Computed values

formula & symmetry & case & method & calculated band gap [eV] & expt. \\
\hline
GeSSe & Cc & - & GLLB-SC & 3.1 & - \\
Ge$_3$Si$_3$N$_8$ & R3 & - & DFT (PBE) & 2.8 & - \\
KYPt2As2 & Pmm2 & on the lattice of KYPt2Sb2 & DFT (PBE) & 0.0 & - \\
Pb$_3$Nb$_2$O$_8$ & C2 & - & HSE06 hybrid DFT & 4.1 & Pb3Nb2O8 (phase not stated): band gap 2.72 eV \\
VW$_3$ & Cmmm & -0.5% biaxial strain parallel to (001) & PBE+SOC & 0.0 & - \\
tin nitride & I$\bar{4}$3d & - & HSE06@PBE & 0.6 & Sn3N4 (γ, spinel, Fd-3m): band gap 1.55 eV \\
Mg$_3$ZnS$_4$ & C2/m & +2.4% biaxial strain parallel to (010) & HSE06@PBE & 2.5 & - \\
Sb4STe5 & Pm & -3% uniaxial strain along [001] & PBE+D3(BJ) & 0.0 & - \\
KAsF6 & R-3 & - & HSE06@PBE & 8.1 & - \\
bismuth(III) sulfide & R$\bar{3}$m & -2% strain applied along the [11$\bar{2}$0] axis & DFT-LDA & 0.4 & unstrained Bi2S3 (orthorhombic, Pnma): band gap 1.3 eV \\
2H-CuAlO2 & P63/mmc & - & GW (G0W0@PBEsol) & 3.2 & - \\
GaSBr & - & isolated sheet, at the lattice parameters of CrSBr & HSE06 hybrid DFT & 2.0 & - \\